{"compound": "RhSb3Se8", "space_group": "R-3m", "method": "DFT (LDA)", "calculated band gap [eV]": 0.0}
{"compound": "Li3AlGa2O6", "space_group": "Cm", "system": "(010)-oriented surface, slab thickness = 13.8 Å", "method": "DFT-HSE06", "calculated band gap [eV]": 3.3}
{"compound": "TiNb", "space_group": "I4/mmm", "system": "(110)-oriented surface, slab thickness = 14.7 Å", "method": "DFT-r2SCAN", "calculated band gap [eV]": 0.0}
{"compound": "BaZn2Sb2", "space_group": "P-3m1", "system": "(11-20) surface, 6.8 Å film", "method": "DFT-HSE06", "calculated band gap [eV]": 1.0}
{"compound": "NaLi2LaP2", "space_group": "P-3m1", "method": "HSE12", "calculated band gap [eV]": 1.4}
{"compound": "Mg2AlGa3O8", "space_group": "R-3m", "method": "DFT-HSE06", "calculated band gap [eV]": 5.4}
{"compound": "TiSnS4", "space_group": "P21/c", "system": "(001)-oriented surface, slab thickness = 9.1 Å", "method": "DFT-PBEsol", "calculated band gap [eV]": 0.2}
{"compound": "Ni3GeSi2", "system": "film, in (001) orientation,, film thickness ca. 8 Å, Miller indices {101} referred to the underlying tetragonal lattice", "method": "DFT-HSE06", "calculated band gap [eV]": 0.0}
{"compound": "Zr3CAs", "space_group": "Cmcm", "method": "DFT-PBEsol", "calculated band gap [eV]": 0.0}
{"compound": "In4S2Se3Te", "space_group": "Pm", "method": "HSE06+D3", "calculated band gap [eV]": 0.7}
{"compound": "cadmium germanium arsenide (CdGeAs2)", "space_group": "Fdd2", "method": "DFT-HSE06", "calculated band gap [eV]": 0.5, "measured": "CdGeAs2 (I-42d): band gap 0.57 eV"}
{"compound": "HoSF", "space_group": "P4/nmm", "method": "HSE12s", "calculated band gap [eV]": 2.1}
{"compound": "Y2Au2Zn2Hg", "space_group": "C2/m", "method": "HSE12", "calculated band gap [eV]": 0.0}
{"compound": "TiPtNiZn", "space_group": "I-4m2", "system": "(100)-oriented surface, slab thickness = 7.6 Å", "method": "DFT-PBEsol", "calculated band gap [eV]": 0.0}
{"compound": "CoSeS", "space_group": "P213", "method": "PBEsol+SOC", "calculated band gap [eV]": 0.0}
{"compound": "Rh2Ni", "space_group": "P-3m1", "system": "(10-10)-oriented surface, slab thickness = 6.8 Å", "method": "DFT-HSE06", "calculated band gap [eV]": 0.0}
{"compound": "Y2PdAg", "space_group": "P4/mmm", "system": "(110)-oriented surface, slab thickness = 9.9 Å", "method": "HISS", "calculated band gap [eV]": 0.0}
{"compound": "BaCuMnSe3", "space_group": "Cmcm", "system": "(110) surface, 11.4 Å film", "method": "DFT-HSE06", "calculated band gap [eV]": 0.0}
{"compound": "Rh3GeBi2", "space_group": "Cmc21", "method": "DFT-HSE06", "calculated band gap [eV]": 0.0}
{"compound": "LaAl3S6", "space_group": "R3", "method": "DFT-HSE06", "calculated band gap [eV]": 2.9}
{"compound": "alpha-Sr3P2O8", "method": "DFT-HSE06", "calculated band gap [eV]": 7.4}
{"compound": "MgY3N", "space_group": "R-3c", "method": "DFT-r2SCAN", "calculated band gap [eV]": 0.0}
{"compound": "Au6Ag5Cu", "space_group": "Immm", "system": "(001)-oriented surface, slab thickness = 12.1 Å", "method": "HSE12s", "calculated band gap [eV]": 0.0}
{"compound": "FeRh2Sn", "space_group": "I4/mmm", "system": "(100)-oriented surface, slab thickness = 8.2 Å", "method": "DFT-r2SCAN", "calculated band gap [eV]": 0.0}
{"compound": "MgY2Cu2", "space_group": "P4/mbm", "system": "(100)-oriented surface, slab thickness = 7.6 Å", "method": "DFT (LDA)", "calculated band gap [eV]": 0.0}
{"compound": "LiIO3", "space_group": "P63", "system": "(10-10) surface, 14.0 Å film", "method": "DFT-PBEsol", "calculated band gap [eV]": 3.6, "measured": "bulk LiIO3 (P63): band gap 4.43 eV (experimental indirect gap at room temperature)"}
{"compound": "Zr2V3Ir", "space_group": "P63/mmc", "system": "(10-10)-oriented surface, slab thickness = 13.3 Å", "method": "HSE12s", "calculated band gap [eV]": 0.0}
{"compound": "Ti4CoBi2", "space_group": "I4/mcm", "system": "(101)-oriented surface, slab thickness = 8.7 Å", "method": "DFT-PBEsol", "calculated band gap [eV]": 0.0}
{"compound": "HfTiVSe6", "space_group": "Cm", "method": "HISS", "calculated band gap [eV]": 0.0}
{"compound": "RuPt4Pd3", "space_group": "I4/mmm", "system": "(100)-oriented surface, slab thickness = 3.9 Å", "method": "DFT-r2SCAN", "calculated band gap [eV]": 0.0}
{"compound": "CaMg5Ag2", "space_group": "Immm", "system": "(010)-oriented surface, slab thickness = 13.0 Å", "method": "DFT-HSE06", "calculated band gap [eV]": 0.0}
{"compound": "Ta5WMo6", "space_group": "Immm", "system": "(001)-oriented surface, slab thickness = 6.8 Å", "method": "HISS", "calculated band gap [eV]": 0.0}